Cs$_{2}$Ag$_{2}$HfTe$_{4}$ in C222 / r²SCAN+rVV10 / volume: 36.1 Å³ per atom
defect chalcopyrite CdGa2Te4 in I-4 / r2SCAN / volume: 32.8 Å³ per atom [lab value: volume 31.32 Å³/atom (diffraction)]
LaCd3Bi3 in R-3 / r2SCAN / volume: 32.4 Å³ per atom
Hf$_{2}$Sn$_{3}$Ta$_{2}$O$_{12}$ in R3m / r²SCAN+rVV10 / volume: 14.1 Å³ per atom
Fr$_{2}$TeAt$_{6}$ in Fm$\bar{3}$m / r²SCAN+rVV10 / volume: 48.0 Å³ per atom
LiNiPd2 in I4/mmm / r2SCAN / volume: 13.0 Å³ per atom
LiAlS$_{2}$ in I$\bar{4}$2d / r²SCANh / volume: 19.8 Å³ per atom
Os$_{2}$Te$_{3}$Se in R$\bar{3}$ / r2SCAN / volume: 21.3 Å³ per atom
Ag2CuO2 in Immm / HSE06 / volume: 13.6 Å³ per atom
Lu$_{2}$Ag$_{2}$CdS$_{5}$ in C2/m / r2SCAN / volume: 20.7 Å³ per atom
Rb2Ni3S4 in Fmmm / r²SCAN+rVV10 / volume: 21.6 Å³ per atom
Cs$_{8}$Co$_{2}$S$_{6}$Br$_{3}$ in P1 / r²SCAN+rVV10 / volume: 35.3 Å³ per atom
Ta$_{3}$ReTe$_{2}$ in P4mm / r²SCAN+rVV10 / volume: 20.8 Å³ per atom
BiSbS$_{3}$ in Pnma / r²SCAN+D3 / volume: 24.7 Å³ per atom
rock-salt LiH / PBE / volume: 8.0 Å³ per atom [lab value: volume 8.16 Å³/atom (diffraction)]
Li4Mn4NiAs4 in Cm / r2SCAN / volume: 16.5 Å³ per atom
RbPd2Br5 in C2/c / r²SCAN+rVV10 / volume: 28.9 Å³ per atom
Li3RhH4 in Cmcm / r2SCAN / volume: 9.2 Å³ per atom
KMg$_{2}$PS in I4mm / r2SCAN / volume: 25.2 Å³ per atom
MoSiSe$_{3}$ in P$\bar{1}$ / r²SCAN+rVV10 / volume: 22.5 Å³ per atom
RbScInSe$_{3}$ in C2/m / r2SCAN / volume: 34.5 Å³ per atom
tetragonal scheelite BiVO4 in I41/a / r²SCAN+U / volume: 12.7 Å³ per atom [lab value: BiVO4 (Pbcn): volume 13.51 Å³/atom (diffraction)]
Sc3In3Sn4 in Amm2 / r2SCAN / volume: 23.3 Å³ per atom
Y$_{2}$Ni$_{2}$Ir$_{2}$P$_{3}$ in I$\bar{4}$m2 / r2SCAN / volume: 15.8 Å³ per atom
CsK$_{2}$Cu$_{2}$Cl$_{7}$ in Ccce / r²SCAN+rVV10 / volume: 25.5 Å³ per atom
Bi$_{2}$MnAlO$_{6}$ in Pc / r²SCAN+U+rVV10 / volume: 11.7 Å³ per atom
Pd$_{2}$MnGa in I4/mmm / r2SCAN / volume: 14.5 Å³ per atom
HfMnFeIn in F$\bar{4}$3m / r2SCAN / volume: 16.7 Å³ per atom
Ta2Au in I4/mmm / PBE / volume: 18.1 Å³ per atom
KNa$_{5}$Bi$_{2}$ in R3m / r²SCAN+rVV10 / volume: 29.1 Å³ per atom
Fe$_{2}$VBr$_{6}$ in C2/m / r²SCAN+rVV10 / volume: 25.1 Å³ per atom
Si$_{2}$O$_{3}$BrCl in P1 / rev-vdW-DF2 / volume: 23.0 Å³ per atom